DFT results

Task: estimate the DFT-PBEsol result for C14 Laves phase NbCo2.
Answer: net spin moment 0.2 μB/atom

Task: estimate the rVV10 result for carbon dioxide (P42/mnm) (at a pressure of 3 GPa).
Answer: cell volume per atom 12 A^3/atom
Measurements on CO2 (Pa-3) at ambient pressure find a volume of 14.82 Å³/atom (150 K, diffraction).

Task: estimate the PET-OMAD-S (machine-learned potential) result for Ta2Co3NiSi6 (R3m) (at a pressure of 9 GPa).
Answer: cell volume per atom 13 A^3/atom

Task: estimate the HSE06+BSE result for CaLa2ZrO6 (R3) (at the lattice parameters of CaY2ZrO6) (remark: doubtful).
Answer: binding energy of the lowest Q = 0 exciton 0.815 eV, EX (lowest bright state) 5.529 eV and n(589 nm) with excitonic effects 2.117

Q: What does DFT-PBEsol give for Ni2B3 (P63/mmc)?
A: The incompressibility is 250 GPa.

Q: What does r²SCAN+SOC give for Ta4AlSn (I422)?
A: The E_f is 0.0 eV/atom.

Q: What does DFT-PBEsol give for CdAl4Sb4Se (R3m) (-2.4% [11-20] uniaxial strain)?
A: The directional harmonic mean hole mass ⟨1/mh*⟩⁻¹ is 0.183 mₑ, the elastic strain energy is 3.919 meV per atom and the uniaxial normal stress (compression negative) is -1.786 GPa.

Q: What does r²SCAN+rVV10 give for MnAl6Pb2 (P-62m)?
A: The cell volume per atom is 20 A^3/atom.

Task: estimate the DFT-HSE06 result for germanium ditelluride (I-42d).
Answer: calculated smallest valence-to-conduction band gap at the same k-point 0.755 eV

Q: What does MS-B86bl give for Ba2IrO4 (I4/mmm) (under biaxial strain of +2% in the (001) plane)?
A: The cell volume per atom is 16 A^3/atom.

Q: What does DFT-HSE06 give for AuZn2Pd (P4/mmm) (remark: doubtful: it includes the strain energy of another functional's geometry)?
A: The E_f is -0.5 eV/atom.

Task: estimate the DFT-HSE06 result for Ga4B3As7 (R3m).
Answer: calculated smallest valence-to-conduction band gap at the same k-point 1.053 eV

Task: estimate the rVV10 result for C22H14N2O2S (C2/c) (under biaxial strain of +0.8% in the (100) plane) (remark: doubtful).
Answer: electron effective mass m* 4.12 mₑ

Task: estimate the DFT-PBEsol result for Ba2ZnMoO6 (Fm-3m).
Answer: E_f -2.4 eV/atom

Task: estimate the DFT-PBEsol result for TaSiNi12Ga2 (I4/mmm).
Answer: E_f -0.4 eV/atom

Q: What does DFT-HSE06 give for RhRu4Ni3 (P2/m)?
A: The calculated band-gap energy is 0.0 eV.

Q: What does DFT (LDA) give for WCoSi (F-43m)?
A: The DOS within ~0.2 eV of EF is 1.358 states/eV per atom and the Fermi velocity averaged over the Fermi surface is 2.294 10⁵ m/s.

Task: estimate the mBEEF result for orthorhombic perovskite MgTiO3 (Pnma).
Answer: cell volume per atom 10 A^3/atom
Measurements on MgTiO3 (R-3) find a volume of 10.25 Å³/atom (diffraction).

Task: estimate the r²SCAN+D3(BJ) result for W3Se4Te2 (P3m1) (at 3 GPa).
Answer: cell volume per atom 21 A^3/atom

Q: What does DFT-HSE06 give for In3Bi6SbAs2 (C2/m)?
A: The calculated band-gap energy is 0.0 eV.

Q: What does DFT (LDA) give for C34H44 (P-1) (at a pressure of 4.5 GPa)?
A: The electron effective mass m* is 2.03 mₑ.

Task: estimate the DFT-r2SCAN result for BaTiS4 (C2/c) (-1% biaxial strain in the (100) plane) (remark: doubtful).
Answer: directional harmonic mean hole mass ⟨1/mh*⟩⁻¹ 1.106 mₑ

Q: What does PET-OMAD-S (machine-learned potential) give for Hf3Zr3PdSb2 (P-62m) (+4.5% biaxial strain in (0001), no Poisson relaxation)?
A: The elastic strain energy is 64.60 meV per atom and the average of the two in-plane principal stresses (tension taken as positive) is 10.25 GPa.

Q: What does mBEEF give for SnMn4Se2Te3 (I-4m2)?
A: The largest atomic spin magnetic moment is 4.514 Bohr magnetons.

Q: What does SOGGA give for Tl2RuCl2Br4 (C2/m) (-0.75% biaxial strain in the (010) plane)?
A: The net spin moment is 0.2 μB/atom.

Q: What does BEEF-vdW give for KHI2 (R-3m)?
A: The lowest q = 0 optical phonon frequency ν_opt (minus sign if imaginary) is 37.96 cm⁻¹.

Q: What does HLE17 give for WTiSn2Se8 (C2/m) (+1% biaxial strain in the (001) plane, other dimensions held) (remark: doubtful: the average over energy may be far from the value at the Fermi level itself, and can even change the other way)?
A: The DOS within ~0.4 eV of EF is 0.515 states/eV per atom.

Q: What does PBEsol+D3(BJ) give for a 2D sheet of Sn2GeSe6 (biaxial strain ε∥ = -1%)?
A: The elastic strain energy is 2.411 meV per atom and the average in-plane stress σ2D (+ tensile, − compressive) is -0.970 N/m.

Q: What does MACE-MPA-0 (machine-learned potential) give for MnFe5PtCo (Amm2)?
A: The cell volume per atom is 13 A^3/atom.

Task: estimate the DFT-r2SCAN result for SrPtF6 (Fm-3m) (under biaxial strain of +1.5% in the (001) plane).
Answer: elastic strain energy 3.011 meV per atom and average of the two in-plane principal stresses (tension taken as positive) 1.959 GPa

Q: What does DFT-HSE06 give for Sn5C4O (Immm)?
A: The cell volume per atom is 14 A^3/atom.

Task: estimate the DFT-r2SCAN result for Sn2Te (Cmcm).
Answer: DOS within ~0.2 eV of EF 0.100 states/eV per atom